DFT results

compound; symmetry; case; functional; remark; result; experiment
ZnGeF6; P-31c; -; DFT (PBEsol); -; calculated minimum direct energy gap 4.466 eV; -
Cu2AlBS4; Aem2; -; DSH; -; 50th-percentile optical transition energy 7.448 eV; -
TaRuCoGa; P-43m; -; r2SCAN meta-GGA; doubtful: it includes the strain energy of another functional's geometry; formation energy from the elements -0.47 eV per atom; -
CuSnSb2; I-42d; (001) in-plane biaxial strain of +1.5%; HSE06 hybrid DFT; -; calculated VBM–CBM gap 0.00 eV; -
Zn3PbTe4; Pm-3m; -; TM; -; calculated VBM–CBM gap 0.00 eV; -
MnFeS2; P-4m2; -; DFT-LDA; "doubtful; without LO-TO splitting"; highest optical phonon frequency at Γ 422 cm^-1; -
Tl2SeCl4Br2; I4/mmm; (001) in-plane biaxial strain of -3%; SCAN; -; calculated minimum direct energy gap 2.742 eV; -
MgCrGaO4; Imma; -; r2SCAN meta-GGA; not the ground state; volume 10.1 Å^3/atom; -
NbS; P63/mmc; started as wurtzite; r2SCAN meta-GGA; -; "mean Fermi velocity ⟨v_F⟩ 3.741 10⁵ m/s; total energy with respect to the NiAs structure type 470.9 meV per atom"; -
HgBiAsSe; R3m; -; DFT-LDA; doubtful: it includes the strain energy of another functional's geometry; formation energy from the elements 0.05 eV per atom; -
CoSn2; I4/mcm; +2% uniaxial strain along [100]; r2SCAN meta-GGA; -; "lattice parameter c 5.406 Å; ρ_calc 8.983 g/cc; avg. NN distance r_NN 2.710 Å; shortest Sn–neighbor distance in the first coordination shell 2.713 Å; distance from Sn to its farthest first-shell neighbor 3.450 Å; average lateral strain -0.404 %"; unstrained CoSn2 (CuAl2 type, I4/mcm): a = 6.36, c = 5.45 Å (X-ray diffraction)
Y2Sn3; Cmcm; -; HSE06 hybrid DFT; -; volume 28.2 Å^3/atom; -
Zr2TiS3Se3; R3; uniaxially strained by -1% along [11-20]; rev-vdW-DF2; -; "ΔE vs. the undeformed cell 0.842 meV per atom; uniaxial stress (+ tensile, − compressive) -1.148 GPa"; -
Lu5CuSe6S2; R3m; -; PET-MAD-S 1.6 (machine-learned potential); -; "elastic constant C44 11.08 GPa; Hill-averaged Poisson ratio 0.376; polycrystalline longitudinal sound velocity 3.484 km s⁻¹; speed of sound (shear waves, polycrystal) 1.552 km s⁻¹; elastic Debye temperature θ_D 176.8 K"; -
Kr; P6_3/mmc; -; rev-vdW-DF2; doubtful: two programs disagree under rev-vdW-DF2; volume 45.5 Å^3/atom; -
C2N4O4S3; C2/c; under 4.5 GPa pressure; rVV10; doubtful; CBM effective mass 2.26 m_0; -
Ni2Cu2Al3; I4mm; -; HSE06 hybrid DFT; -; volume 12.2 Å^3/atom; -
Rh5Ni3; Cmmm; -; DFT (PBEsol); -; calculated VBM–CBM gap 0.00 eV; -
Au5Zn; P-62m; -; DFT (PBEsol); -; volume 16.5 Å^3/atom; -
Mg3SSe2; P3m1; -; DFT-LDA; doubtful: it includes the strain energy of another functional's geometry; formation energy from the elements -1.35 eV per atom; -
Al9Tl3N2; P-3m1; -; r2SCAN meta-GGA; -; "ρ_calc 5.734 g/cc; avg. NN distance r_NN 2.453 Å; unit cell dimension a 6.136 Å; lattice parameter c 7.851 Å; avg. 1NN shell distance (Tl site) 3.011 Å"; -
Ba4Ga; I4/m; -; PET-OMAD-S (machine-learned potential); -; "elastic constant C44 10.19 GPa; Hill-averaged Poisson ratio 0.199; polycrystalline longitudinal sound velocity 2.203 km s⁻¹; speed of sound (shear waves, polycrystal) 1.350 km s⁻¹; elastic Debye temperature θ_D 123.3 K"; -
Nb2TaAl; P4/mmm; -; DFT-LDA; doubtful: it includes the strain energy of another functional's geometry; formation energy from the elements -0.14 eV per atom; -
Sc4GeTe3; Cmmm; 42% unlike-species pairs, Immm ordering; DFT (PBEsol); -; volume 23.6 Å^3/atom; -
SnGeSeTe; R3m; -; rVV10; -; "harmonic mean of the directional hole effective masses 0.296 m_0; arithmetic mean of the Voigt and Reuss shear moduli 16.01 GPa; Hill Young's modulus E_H 41.61 GPa; elastic constant C11 76.24 GPa; elastic constant C12 21.93 GPa"; -
Ni7Ga; I4/mmm; -; MACE-MPA-0 (machine-learned potential); -; "arithmetic mean of the Voigt and Reuss shear moduli 80.19 GPa; Hill Young's modulus E_H 210.7 GPa; elastic constant C11 252.9 GPa; elastic constant C12 161.1 GPa; elastic constant C13 157.3 GPa; elastic constant C33 240.1 GPa"; -
CI4; I-42m; uniaxially strained by -1.6% along [110]; HSE06+D3; -; "unit cell dimension a 6.397 Å; lattice parameter c 9.831 Å; ρ_calc 4.291 g/cc; avg. NN distance r_NN 2.150 Å; shortest I–neighbor distance in the first coordination shell 2.150 Å; distance from I to its farthest first-shell neighbor 2.151 Å"; "unstrained CI4 (I-42m): a = 6.409, c = 9.558 Å; unstrained CI4 (cubic, P-43m): density = 4.32 g/cm³"
ZrAu6Al; P4/mmm; -; HSE06 hybrid DFT; -; K_0 143 GPa; -
Hf3ZrSe3Te5; P3m1; at 4 GPa; optPBE-vdW; -; volume 26.6 Å^3/atom; -
ordered HfS1.5Se0.5; -; 2D sheet; HSE06 hybrid DFT; -; ionisation energy 6.63 eV; -
Nb2Ru3; I4/mmm; keeping the V2Ru3 lattice; TPSS; -; calculated VBM–CBM gap 0.00 eV; unstrained Nb2Ru3 (phase not stated): band gap = 0 eV (a metal, no gap)
CsMnC3N3; Fm-3m; -; DFT (PBEsol); -; formation energy from the elements -0.20 eV per atom; -